First-principles data

Formula  Symmetry  Case  Functional  Remark  Result  expt.
LiNbO3-type LiO₃Ta  -  +3.38% shear strain between [0001] and [11-20]  PBEsol0  -  computed bandgap energy 5.98 eV  unstrained LiO3Ta (R3c): band gap = 4.6 eV
ScHfTaO6  P-31c  -2.25% biaxial strain in the (0001) plane, other dimensions held  hybrid DFT (HSE06)  -  computed minimum direct energy gap 5.532 eV; energy relative to the unstrained structure 22.12 meV/atom; mean in-plane stress σ∥ (positive = tensile) -13.47 GPa  -
ZnPbO3  R32  -  DFT (LDA)  -  formation energy -1.45 eV/atom  -
tetragonal CuFe₂ScZr₂  I4mm  +1.2% biaxial strain in the (110) plane  DFT (r2SCAN)  -  cell parameter a 4.446 angstrom; length of lattice vector c 19.82 angstrom; density 6.826 g cm⁻³; ⟨dNN⟩ 2.721 angstrom; minimum first-shell distance around Sc 2.732 angstrom; maximum distance from Sc to its first-shell neighbors 3.547 angstrom  -
cinnabar CdTe  P3121  -  DFT (r2SCAN)  -  computed minimum direct energy gap 0.710 eV  CdTe (F-43m): band gap = 1.49 eV (300 K)
orthorhombic Hg₂MgTe₆Zn₃  Pmm2  -  DFT (LDA)  -  harmonic average of the effective mass of holes over crystal directions 0.124 m_0  -
TaW4Cr4  I4/mmm  -  DFT (r2SCAN)  -  elastic tensor component C33 487.5 GPa; elastic tensor component C44 105.8 GPa; polycrystalline Poisson's ratio ν (Hill average) 0.308; speed of sound (longitudinal, polycrystalline) 5.537 km s⁻¹; polycrystalline transverse sound velocity 2.915 km s⁻¹; Debye temperature from elastic constants 400.7 K  -
monoclinic N₄Nb₃Ta  Cm  -  DFT-PBEsol  -  atomic volume 10.4 Å^3/atom  -
cubic CuO₆Pb₂W  Fm3̄m  -  CHGNet 0.3.0 (machine-learned potential)  without LO-TO splitting  highest-frequency Γ mode without LO–TO splitting 826 cm-1  -
monoclinic Ga₂MnNiSr  C2  -  hybrid DFT (HSE06)  -  net magnetization 0.75 μB/atom  -
hexagonal AlPbTi₆  P6̄m2  -  SCAN  doubtful: the average over energy may be far from the value at the Fermi level itself, and can even change the other way  mean density of states in a window of roughly ±0.2 eV centred on EF 0.829 states/eV per atom  -
tetragonal Cu₄Ti₃  I4/mmm  -  DFT (r2SCAN)  -  mean density of states in a window of roughly ±0.2 eV centred on EF 0.395 states/eV per atom; spin polarisation of the electronic states near the Fermi level -6.93 %; maximum atom-resolved spin moment 0.405 μ_B  ordered moment = 0.17 μB (single crystal, for Ti, 5 K, single-crystal neutron diffraction)
Y3Pd3Al2Cd  Amm2  -  DFT-PBEsol  -  computed bandgap energy 0.00 eV  -
triclinic C₁₀H₁₈Br₂N₄S₂Sn  P1̄  at 6 GPa  HSE06+D3(BJ)  -  computed minimum direct energy gap 4.529 eV  -
cubic Cu₃Li  Pm3̄m  -  DFT (LDA)  doubtful: the k-mesh, or the interpolation on it, may be too coarse  mean density of states in a window of roughly ±0.2 eV centred on EF 0.346 states/eV per atom; average Fermi velocity 7.511 10⁵ m/s  -
triclinic C₄H₄TlI₃N₂  P1̄  -0.75% uniaxial strain along [010]  r2SCAN+D3(BJ)  -  maximum distance from N to its first-shell neighbors 1.333 angstrom  -
tetragonal AlGeMn  I4mm  -  hybrid DFT (HSE06)  -  computed minimum direct energy gap 2.091 eV  -
SnGe4  R-3m  -  DFT-PBEsol  -  mean density of states in a window of roughly ±0.2 eV centred on EF 0.122 states/eV per atom  -
orthorhombic Cr₅Nb₆Ni  Immm  -  vdW-DF-cx  -  mean density of states in a window of roughly ±0.4 eV centred on EF 0.958 states/eV per atom  -
tetragonal Nb₇Ti  P4/mmm  -  SevenNet-l3i5 (machine-learned potential)  -  lowest optical phonon frequency at Γ (imaginary shown as negative) 105.7 cm-1  -
hexagonal BaNiO₃  P6₃mc  +2.25% biaxial strain in the (0001) plane, other dimensions held  BEEF-vdW  -  energy relative to the unstrained structure 6.877 meV/atom; mean in-plane stress σ∥ (positive = tensile) 3.694 GPa  -
monoclinic SrTe₄YZn₂  P2/m  -  BEEF-vdW  -  atomic volume 31.5 Å^3/atom  -
Cs2K2HgSb2  R-3m  -  DFT-PBEsol  -  atomic volume 48.6 Å^3/atom  -
SrHg2InBi  C2/m  +2% biaxial strain in the (010) plane, other dimensions held  DFT-PBEsol  doubtful  mean density of states in a window of roughly ±0.2 eV centred on EF 0.279 states/eV per atom  -
cubic Br₄Si  I4̄3m  -  M06-2X  -  E_onset (α = 10 μm⁻¹) 8.829 eV; reflectance (589 nm) 4.961 %; refractive index at a wavelength of 589 nm 1.573; optical constant k at λ = 589 nm 0.000; refractive index at a wavelength of 193 nm 1.722; optical constant k at λ = 193 nm 0.000  -
Zr3W3Ir2  Pmm2  -  PET-MAD-S 1.6 (machine-learned potential)  -  lowest optical phonon frequency at Γ (imaginary shown as negative) 85.79 cm-1  -
tetragonal MnPb₄Se₂Te₃  I4mm  +2.4% biaxial strain in the (001) plane, other dimensions held  DFT-PBEsol  not the ground state  maximum atom-resolved spin moment 4.393 μ_B; energy relative to the unstrained structure 12.26 meV/atom; mean in-plane stress σ∥ (positive = tensile) 2.597 GPa  -
Hf2ZrSnO8  P-42m  -  DFT (r2SCAN)  -  computed bandgap energy 4.55 eV  -
tetragonal AsAuIn₂S₂  I4̄m2  on the lattice of AgIn2AsS2  B3LYP  -  computed bandgap energy 0.27 eV  -
hexagonal Mg₅Na  P6/mmm  -  SevenNet-l3i5 (machine-learned potential)  -  bulk elastic modulus 25 GPa  -
ScCd2Zn  Fm-3m  on the lattice of ScAu2Zn  DFT-PBEsol  -  mean density of states in a window of roughly ±0.2 eV centred on EF 0.321 states/eV per atom; average Fermi velocity 7.527 10⁵ m/s; modulus of rigidity (Hill average) 40.05 GPa; E_Hill 108.4 GPa; elastic tensor component C11 145.1 GPa; elastic tensor component C12 112.7 GPa  -
trigonal Hf₄S₉SeSn  P3m1  -  SCAN  -  harmonic average of the effective mass of holes over crystal directions 0.320 m_0  -